Calculated properties

1. monoclinic ordered SiS0.5Se1.5 (C2/m), C2/m site ordering, fraction of unlike pairs = 50%: rVV10 harmonic average of the effective mass of holes over crystal directions 1.385 mₑ, energy difference ΔE with respect to the Cm ordered configuration 0.428 meV per atom, highest Γ-point phonon frequency of the simulation cell 527.0 cm⁻¹
2. AlN: HISS volume 10.2 Å³/atom; vs experiment: volume 10.43 Å³/atom (diffraction)
3. B1 InN, under biaxial strain of -2.4% in the (001) plane, other dimensions fixed: SevenNet-l3i5 (machine-learned potential) total energy per atom referenced to zero strain 18.56 meV per atom, mean in-plane normal stress in the tension-positive convention -10.22 GPa
4. orthorhombic ordered CaAl0.5Ga0.5N (Ima2): PET-MAD-S 1.6 (machine-learned potential) bulk modulus B 81 GPa
5. tetragonal Cd5ZrSc4 (P4/mmm): rev-vdW-DF2 average DOS within approximately ±0.2 eV of the Fermi level 1.109 states/eV per atom
6. orthorhombic Ti2BaO5 (Pnma), uniaxial strain ε = +0.8% along [010]: r²SCAN harmonic average of the effective mass of holes over crystal directions 3.241 mₑ, total energy per atom referenced to zero strain 0.415 meV per atom, uniaxial normal stress (compression negative) 1.320 GPa
7. tetragonal TaSi5C6 (P-4m2): GGA-PBEsol volume 11.0 Å³/atom
8. tetragonal Pb2AgCa (P4/nmm): GGA-PBEsol isotropic shear modulus μ (Hill approximation) 15.46 GPa, aggregate Young's modulus Y (VRH) 41.84 GPa, single-crystal elastic constant C11 70.90 GPa, single-crystal elastic constant C12 33.53 GPa, single-crystal elastic constant C13 38.12 GPa, single-crystal elastic constant C33 65.71 GPa
9. rhombohedral ZnPd2FeSc4 (R-3m): PET-OMat-S (machine-learned potential) volume 17.6 Å³/atom
10. hexagonal AuAgCs2Te2 (P-6m2): PET-MAD-S 1.6 (machine-learned potential) bulk modulus B 25 GPa
11. triclinic SnAu2BaSeS3 (P1): SevenNet-0 (machine-learned potential) volume 28.2 Å³/atom
12. Li2NbVS4 (P-6m2): r²SCAN formation energy per atom -1.42 eV/atom